Computed values

crystal	space group	system	experiment	functional	result
tetragonal LuSF	P4/nmm, tetragonal	-	-	PBE	bulk modulus B0 110 GPa
tetragonal Ni2Fe6N	I4/mmm, tetragonal	-	-	PBE	site magnetic moment (max.) 2.29 μB; magnetization 1.81 T; magnitude of the spin polarisation P at the Fermi energy 52 %; energy by which FM order is favored over the best competing order 51 meV per magnetic atom
hexagonal Be3CuNi2	P6/mmm, hexagonal	-	-	r2SCAN	formation enthalpy -0.12 eV per atom
monoclinic V2O3F4	Cc, monoclinic	-	-	a learned potential	energy of the lowest competing structure found in a search relative to this crystal (both relaxed with a machine-learning potential, not DFT) -57 meV per atom
trigonal Zn2CaP2	P-3m1, trigonal	compare: elements	-	BEEF-vdW	energy of formation ΔEf at the BEEF-vdW level -0.726 eV per atom; standard deviation σ_BEEF of the formation energy E_f 0.085 eV per atom
TlCuO	I-4	-	-	r2SCAN+rVV10	volume 18.1 Å^3/atom
cubic Tc2Zr	Fd-3m, cubic	-	Tc2Zr (P63/mmc): volume = 17.01 Å³/atom (diffraction)	r2SCAN	volume 17.0 Å^3/atom
cubic PbYNa	F-43m, cubic	-	-	r2SCANh	volume 32.3 Å^3/atom